Computed values

1. ordered Si$_{0.5}$Ge$_{0.5}$ (P$\bar{3}$m1), (11$\bar{2}$0) in-plane biaxial strain of +2.4%, no out-of-plane cell relaxation: BLYP (remark: without LO-TO splitting) highest-frequency Γ mode without LO–TO splitting 429 1/cm [lab value: Si0.5Ge0.5 (diamond-type random alloy, Fd-3m): highest zone-centre phonon = 490 cm⁻¹ (film, 300 K, Raman scattering)]
2. In$_{2}$VCS (P$\bar{6}$m2): PET-OMat-S (machine-learned potential) (remark: without LO-TO splitting) highest-frequency Γ mode without LO–TO splitting 535 1/cm
3. CdSiCS (P3m1), -1.5% uniaxial strain along [0001], other dimensions held: DFT (PBEsol) (remark: without LO-TO splitting) highest-frequency Γ mode without LO–TO splitting 653 1/cm
4. manganese zinc nitride (Mn$_{3}$ZnN) (Pm$\bar{3}$m): BLYP (remark: not the ground state; doubtful; without LO-TO splitting) highest-frequency Γ mode without LO–TO splitting 600 1/cm
5. Cr$_{4}$C$_{3}$N (Pm$\bar{3}$m): SevenNet-0 (machine-learned potential) (remark: not the ground state; without LO-TO splitting) highest-frequency Γ mode without LO–TO splitting 408 1/cm
6. BN, 2D form, under an in-plane biaxial strain of +0.8%: Tersoff (force field) (remark: without LO-TO splitting) highest-frequency Γ mode without LO–TO splitting 1616 1/cm
7. indium antimonide (InSb), biaxially strained by +1% in the (111) plane: PET-OMat-S (machine-learned potential) (remark: without LO-TO splitting) highest-frequency Γ mode without LO–TO splitting 159 1/cm [lab value: unstrained InSb (zincblende, F-43m): highest zone-centre phonon = 179.6 cm⁻¹ (300 K, polarized micro-Raman)]
8. ordered In$_{0.75}$Ga$_{0.25}$Se (Pm): PBE+D3(BJ) (remark: without LO-TO splitting) highest-frequency Γ mode without LO–TO splitting 254 1/cm
9. Sc5RuN6 (P-3m1): PET-OMat-S (machine-learned potential) (remark: without LO-TO splitting) highest-frequency Γ mode without LO–TO splitting 621 1/cm
10. Ga2TeSe (P-6m2), at 2 GPa: MACE-MPA-0+D3(BJ) (machine-learned potential) (remark: without LO-TO splitting) highest-frequency Γ mode without LO–TO splitting 281 1/cm
11. intermetallic TiWAl$_{2}$ (Pmmm): DFT (PBEsol) (remark: without LO-TO splitting) highest-frequency Γ mode without LO–TO splitting 361 1/cm
12. LiAuCl2 (P3m1): PET-OMat-S (machine-learned potential) (remark: without LO-TO splitting) highest-frequency Γ mode without LO–TO splitting 334 1/cm
13. intermetallic PdCuIr$_{4}$ (P4/mmm): MACE-MPA-0 (machine-learned potential) (remark: without LO-TO splitting) highest-frequency Γ mode without LO–TO splitting 233 1/cm
14. InN (F-43m), -1.5% uniaxial strain along [110]: DFT (PBE) (remark: without LO-TO splitting) highest-frequency Γ mode without LO–TO splitting 445 1/cm [lab value: InN (F-43m): highest zone-centre phonon = 457 cm⁻¹ (film, Raman scattering)]
15. ordered GaP$_{0.5}$As$_{0.5}$ (P3m1): MACE-MPA-0+D3(BJ) (machine-learned potential) (remark: without LO-TO splitting) highest-frequency Γ mode without LO–TO splitting 339 1/cm
16. gallium arsenide (GaAs), under uniaxial strain of -2% in the [001] direction: Tersoff (force field) (remark: without LO-TO splitting) highest-frequency Γ mode without LO–TO splitting 355 1/cm [lab value: unstrained GaAs (F-43m): highest zone-centre phonon = 267.5 cm⁻¹ (zone-centre TO phonon)]
17. vanadium fluoride (VF$_{2}$) (P4$_{2}$/mnm), biaxially strained by -0.5% in the (001) plane: DFT (PBE) (remark: without LO-TO splitting) highest-frequency Γ mode without LO–TO splitting 461 1/cm
18. MoSSe (P$\bar{6}$m2), external pressure of 2 GPa: PET-OMAD-S+D3(BJ) (machine-learned potential) (remark: without LO-TO splitting) highest-frequency Γ mode without LO–TO splitting 457 1/cm [lab value: MoSSe (Janus 2H-type monolayer, P3m1): highest zone-centre phonon = 444 cm⁻¹ (monolayer, 10 K, Raman)]
19. anti-CdCl2-type Cs$_{2}$O, biaxially strained by -1.5% in the (0001) plane: r2SCAN meta-GGA (remark: without LO-TO splitting) highest-frequency Γ mode without LO–TO splitting 292 1/cm
20. ordered Mg$_{0.75}$Zn$_{0.25}$O (P4/mmm), uniaxially strained by -3.6% along [001], zero transverse strain: DFT (PBE) (remark: without LO-TO splitting) highest-frequency Γ mode without LO–TO splitting 644 1/cm
21. rock-salt HfC: AM05 (remark: without LO-TO splitting) highest-frequency Γ mode without LO–TO splitting 457 1/cm
22. TaZrSi2 (R-3m), +2% biaxial strain in the (0001) plane, other dimensions held: MACE-MPA-0 (machine-learned potential) (remark: without LO-TO splitting) highest-frequency Γ mode without LO–TO splitting 324 1/cm
23. intermetallic Li$_{4}$CaZnSn$_{2}$ (R$\bar{3}$m): MACE-MPA-0 (machine-learned potential) (remark: without LO-TO splitting) highest-frequency Γ mode without LO–TO splitting 337 1/cm
24. Hf8Al4CN3 (P-3m1): SevenNet-l3i5 (machine-learned potential) (remark: without LO-TO splitting) highest-frequency Γ mode without LO–TO splitting 532 1/cm